DFT results

DFT-r2SCAN gives NaIn2I3 (space group Immm) (-4.5% biaxial strain in the (010) plane, other dimensions held) a static permittivity of 17.9. DFT-PBEsol gives strontium pyroantimonate weberite ((001) biaxial strain, ε = -0.8%) a static permittivity of 14.9. DFT-r2SCAN predicts that trigonal MgCd2S3 (space group P-3m1, #164) ((0001) biaxial strain, ε = +3%) has a static permittivity of 29.8. DFT-r2SCAN gives rhombohedral CaB2HfO6 (space group R-3c, #167) a static permittivity of 10.4. r2SCAN+D3(BJ) gives tetragonal Cs3RbTe2 (space group P-4m2, #115) (under biaxial strain of +1.5% in the (001) plane, other dimensions fixed) a static permittivity of 5.9. When unstrained Ga2O3 (β, monoclinic, C2/m) is measured, the static permittivity is 10. DFT-PBEsol predicts that beta-Ga2O3 (space group C2/m) (+2% biaxial strain in the (001) plane) has a static permittivity of 12.2. DFT-PBEsol gives GeSe2 (space group I-42d) (-3% biaxial strain in the (110) plane) a static permittivity of 12.0. As measured, unstrained CO2 (Pa-3) has a static permittivity of 2.12 (polycrystal, 96% dense, time-domain reflectometry). DFT-PBEsol gives monoclinic carbon dioxide (CO2) (space group C2, #5) ((001) biaxial strain, ε = -2%) a static permittivity of 5.4. DFT-PBEsol gives triclinic Bi4O7 (space group P-1, #2) (remark: doubtful) a static permittivity of 38.2. DFT-PBEsol predicts that rhombohedral NaIrS2 (space group R-3m, #166) (remark: doubtful) has a static permittivity of 13.4. DFT-PBEsol predicts that LaPtBiO6 (space group P312) has a static permittivity of 15.9. DFT-PBEsol gives Al2PAs (space group P-4m2) a static permittivity of 11.0. DFT-PBEsol gives monoclinic CaPdO3 (space group C2/m, #12) a static permittivity of 22.8. DFT-r2SCAN gives hexagonal Fr3TeSe (space group P-6, #174) a static permittivity of 7.8. DFT-PBEsol gives rhombohedral Sr2AsBr (space group R-3m, #166) ((0001) biaxial strain, ε = +2.4%) a static permittivity of 13.9. DFT-r2SCAN predicts that tetragonal MgCdSe2 (space group P-4m2, #115) ((100) biaxial strain, ε = +0.75%) has a static permittivity of 8.2.